DFT results

1. Ge4S2SeTe (space group Pm), -1% uniaxial strain along [100]: rev-vdW-DF2 longest Se–X distance (X = first-shell neighbor) 2.611 Å, mean ε_trans 0.306 %
2. cubic TiSi (space group F4̄3m, #216), at 12 gigapascals: DFT (LDA) average volume per atom 19.7 Å³ per atom
3. NaNdO2 (space group I41/amd): MACE-MPA-0 (machine-learned potential) formation enthalpy -2.79 eV atom⁻¹
4. TiVO4 (space group Pmn21), +1% biaxial strain in the (001) plane: DFT-PBEsol net spin moment 0.17 μB/atom
5. trigonal In₃NSb₂ (space group P3m1, #156), fixed In₃NAs₂ cell: DFT-r2SCAN calculated band gap E_g 0.00 eV
6. trigonal ordered InTe₀.₂₅Se₀.₂₅S₀.₅ (space group P3m1, #156): PBE+D3(BJ) incompressibility 29 GPa
7. MoSTe, sheet: Stillinger-Weber (force field) (remark: without LO-TO splitting) highest phonon wavenumber at q = 0 (without LO–TO splitting) 485 cm^-1
8. anatase HfO2 (space group I41/amd): DFT-PBEsol softest optical mode frequency at q = 0 (negative if unstable) 116.4 cm^-1
9. ZrHfO4 (space group P21/m): DFT-PBE (remark: doubtful) hole conductivity effective mass (directional harmonic mean) 1.239 m₀
10. orthorhombic Hg₂MnAlO₅ (space group Ima2, #46): PBE+U a 15.06 Å, length of lattice vector b 5.492 Å, c 5.539 Å
11. tetragonal Ti₇Cu₃Al₄ (space group P4mm, #99), (001)-plane biaxial strain: -1%: DFT-PBE electronic density of states near the Fermi level (within about 0.4 eV) 0.968 states/eV per atom, electron spin polarization in an energy window around E_F 0.74 %, strain energy 1.401 meV per atom, average in-plane stress (tensile positive) -1.380 GPa
12. cubic PbCrO₃ (space group Pm3̄m, #221), fixed PbVO₃ cell: DFT-r2SCAN electronic density of states near the Fermi level (within about 0.2 eV) 0.504 states/eV per atom, electron spin polarization in an energy window around E_F 99.95 %, max. atomic spin moment m_s 2.211 μB [experiment: unstrained PbCrO3 (cubic perovskite, Pm-3m): ordered moment 2.2 μB (powder, for Cr, neutron diffraction)]
13. WO3 (space group Pm-3m), -3% uniaxial strain along [110]: DFT-PBE softest optical mode frequency at q = 0 (negative if unstable) -301.6 cm^-1
14. AlB3N4 (space group Imm2), at 1.5 GPa: DFT (LDA) (remark: doubtful) hole conductivity effective mass (directional harmonic mean) 1.132 m₀
15. rhombohedral ScGaBiAlO₆ (space group R3, #146): DFT-PBE a 5.350 Å, c 13.62 Å, crystallographic density D_x 6.591 g/cm3, mean nearest-neighbour distance 1.997 Å
16. tetragonal BiGeSbTe₄ (space group I4̄m2, #119): DFT (LDA) crystallographic density D_x 6.957 g/cm3, mean nearest-neighbour distance 2.964 Å, a 6.040 Å, c 11.96 Å, average distance from the Bi site to its 6 nearest neighbors 3.044 Å
17. trigonal TiNbS₃Te (space group P3m1, #156): PBE+D3(BJ) crystallographic density D_x 5.045 g/cm3, mean nearest-neighbour distance 2.496 Å, a 3.366 Å, c 12.23 Å, average distance from the Nb site to its 6 nearest neighbors 2.478 Å
18. tetragonal ZrSe₂ (space group P4₂/nmc, #137): PBE+D3(BJ) formation enthalpy -1.10 eV atom⁻¹
19. hexagonal HfVS₄ (space group P6̄m2, #187), (0001)-plane biaxial strain: +0.8%: PBE+D3(BJ) electronic density of states near the Fermi level (within about 0.2 eV) 0.321 states/eV per atom, electron spin polarization in an energy window around E_F -52.31 %, max. atomic spin moment m_s 0.826 μB, strain energy 1.495 meV per atom, average in-plane stress (tensile positive) 1.624 GPa
20. trigonal Ge₂Y₂Te₅ (space group P3̄m1, #164), -1.5% [11̄00] uniaxial strain: DFT (LDA) average volume per atom 29.1 Å³ per atom
21. SnPbSeTe (space group P21/m), -1.2% biaxial strain in the (100) plane: PET-OMAD-S (machine-learned potential) average volume per atom 29.3 Å³ per atom
22. Si5C7 (space group Amm2), at 1 GPa: rev-vdW-DF2 average volume per atom 12.5 Å³ per atom
23. rhombohedral Hg₂AsI (space group R3m, #160): DFT-PBE formation enthalpy -0.14 eV atom⁻¹
24. monoclinic HfNb₂MoN₄ (space group P2/m, #10): PET-OMat-S (machine-learned potential) softest optical mode frequency at q = 0 (negative if unstable) -80.99 cm^-1